Calculated properties

Crystal	Space group	Case	Functional	Remark	Result	experimental value
Nd₃Ni₂TaO₉	P2₁/c, no. 14	-	r2SCAN+U	4f moments left out	magnetic energy difference ΔE = E_other − EFM (lowest-energy other order) -50 meV per magnetic atom	-
Ba₃Sb	C2/m, no. 12	-	r2SCAN+rVV10	-	bulk modulus B 15 GPa	-
Na₄Al₂TaNbO₁₀ (10-1)	Pm, no. 6	-	r2SCAN meta-GGA	-	surface energy σ 1.2 J/m2	-
Ti₂BeB₃	Imm2, no. 44	-	r2SCAN meta-GGA	-	ΔHf -0.9 eV/atom	-
ZrNb3N3	Pm-3m	-	DFT (PBEsol)	-	modulus of elasticity in shear 166 GPa; tensile modulus 419 GPa	-
TaV₂O₆(PO₄)	P4/n, no. 85	-	r2SCAN+U	-	modulus of elasticity in shear 47 GPa; tensile modulus 104 GPa	-
TiTaVO6	Pc	-	Boltzmann equation in r2SCAN+U	-	off-diagonal share of the phonon thermal conductivity at 300 K in an r2SCAN+U BTE calculation 17.98 %; mode-averaged phonon linewidth normalized by frequency at 300 K in r2SCAN with a Hubbard U correction 2.4 %	-
RbBiMo₂O₈ (011)	P2₁/c, no. 14	-	r2SCAN meta-GGA	-	surface energy σ 0.3 J/m2	-
Cs3Rh2Cl9	P63/mmc	-	HSE06 hybrid DFT	-	theoretical energy gap 3.1 eV	-
Sn₁₁As₄	F-43m, no. 216	temperature: 300	r2SCAN+rVV10	-	fractional four-phonon contribution to the inverse lifetime of heat-carrying phonons at 300 K from Boltzmann transport theory at the r2SCAN level 17.7 %; r2SCAN BTE mean free path Λ50 at 50% thermal conductivity accumulation at 300 K 144.2 nm; gain in phonon thermal conductivity at 300 K on removing isotope scattering (r2SCAN with a dispersion correction) 2.6 %	-
Ta₂VO₆	Pbcn, no. 60	temperature: 300	Boltzmann equation in PET-OMat, on a structure that the potential relaxed and DFT didn't	-	mean lattice thermal conductivity κL at 300 K (BTE, machine learning potential) 6.91 W/mK; average isotopically pure lattice thermal conductivity at 300 K (BTE, machine-learning potential) 6.91 W/mK; avg. phonon linewidth/frequency (300 K, BTE, ML potential) 1.47 %; proportion of lattice thermal conductivity due to interband phonon tunnelling at 300 K (Boltzmann transport, machine-learned interatomic potential) 5.64 %; relative contribution of four-phonon processes to the scattering of heat-carrying modes at 300 K, from the Boltzmann transport equation with a machine-learned potential 3.2 %; Λ at κ_cum/κL = 0.5 (MLP-based phonon BTE, 300 K) 54.8 nm	-
Li₃Bi₃Te₂O₁₂	Ia-3d, no. 230	-	r2SCAN meta-GGA	-	net magnetic moment μ 0.0 Bohr magnetons per atom	-
Ti₃Si₂N₆	P-3m1, no. 164	-	r2SCAN meta-GGA	-	signed distance to the hull of all other phases (positive above) 76 meV/atom; density of states at the Fermi level 0.21 per eV per atom	-
WTe₂	R3m, no. 160	-	HSE06+D3, of the electrons alone, at long wavelengths	-	linear birefringence 0.932; RI 3.910	-
Sr₄HgSi	P2₁/m, no. 11	-	r2SCAN meta-GGA	-	ΔHf -0.4 eV/atom	-
K4NaBa	P4mm	start: r²SCAN	G0W0@r2SCAN	-	inelastic lifetime τ of 2 eV electrons in the G0W0 approximation 2.1 fs; G₀W₀ IMFP for 2 eV electrons 0.6 nm; G0W0 quasiparticle lifetime of holes 2 eV below the Fermi level 1.1 fs; inelastic mean free path (IMFP) of 2 eV holes from G₀W₀ 0.5 nm; G₀W₀ IMFP for 5 eV electrons 0.1 nm	-
chalcopyrite Ga₀.₅Al₀.₅P	-	-	Slack's formula on r2SCAN's elastic constants	-	lattice thermal conductivity at 300 K from the Slack model 15.7 W/mK	-
cristobalite-like BPO₄	-	-	evGW0	-	theoretical energy gap 11.7 eV	-
Fe₃Al₄Si	P4/mmm, no. 123	-	DFT (PBEsol)	-	net magnetic moment μ 0.0 Bohr magnetons per atom	-
PtSnO₄	P2₁2₁2, no. 18	-	r2SCAN meta-GGA	-	D_calc 9.12 g cm⁻³; signed distance to the hull of all other phases (positive above) 20 meV/atom; cohesive energy 4.61 eV/atom	-
TaAsO5	P-1	-	r2SCAN meta-GGA	-	net magnetic moment μ 0.0 Bohr magnetons per atom	-
ordered Mg₀.₇Zn₀.₃F₂	Pmn2₁, no. 31	-	r2SCAN meta-GGA	-	modulus of elasticity in shear 49 GPa; tensile modulus 127 GPa	-
MgNi₃B₂	P6₂22, no. 180	-	r2SCAN meta-GGA	-	electrical resistivity of a square nanowire 8 nm wide at 300 K (r2SCAN) 42.8 μΩ-cm	-
BeWSiO₆	P312, no. 149	-	r2SCAN meta-GGA	-	D_calc 6.88 g cm⁻³; signed distance to the hull of all other phases (positive above) 224 meV/atom; cohesive energy 6.20 eV/atom	-
Cs3AgAl4O8	P-1	temperature: 300	Boltzmann equation in PET-MAD, on a structure that the potential relaxed and DFT didn't	-	mean lattice thermal conductivity κL at 300 K (BTE, machine learning potential) 1.03 W/mK; highest principal lattice thermal conductivity at 300 K from the Peierls–Boltzmann equation with a machine-learned force field 1.54 W/mK; Boltzmann-transport lattice thermal conductivity κl along the poorest-conducting direction at 300 K from a machine-learned force field 0.22 W/mK; MLIP-based Boltzmann-transport lattice thermal conductivity anisotropy (highest/lowest direction) at 300 K 6.95; average isotopically pure lattice thermal conductivity at 300 K (BTE, machine-learning potential) 1.03 W/mK; avg. phonon linewidth/frequency (300 K, BTE, ML potential) 3.63 %	-
hexagonal ZrO (10-11)	-	-	r2SCAN meta-GGA	-	surface energy σ 1.7 J/m2	-
Ag₂BeGeTe₄	I-4, no. 82	-	HSE06 hybrid DFT	-	theoretical minimum vertical gap between the valence and conduction bands 1.16 eV	-
π-SnSe	-	non-spin-polarized	r2SCAN meta-GGA	-	mean atomic volume 29 Å^3/atom	SnSe (Fm-3m): volume = 27.27 Å³/atom (diffraction)
TlYTe₄	I4/mcm, no. 140	-	r2SCAN+rVV10	-	modulus of elasticity in shear 19 GPa; tensile modulus 49 GPa	-
K4Cu6O5	P-62c	-	r2SCAN+U	-	D_calc 4.02 g cm⁻³; signed distance to the hull of all other phases (positive above) 15 meV/atom	-
MgZnBe2S4	I-4	-	r2SCAN+rVV10	-	bulk modulus B 83 GPa	-
Nd₂Cu₃Zn₃Ge₃	P-62m, no. 189	-	r2SCAN meta-GGA	-	ΔHf -0.4 eV/atom	-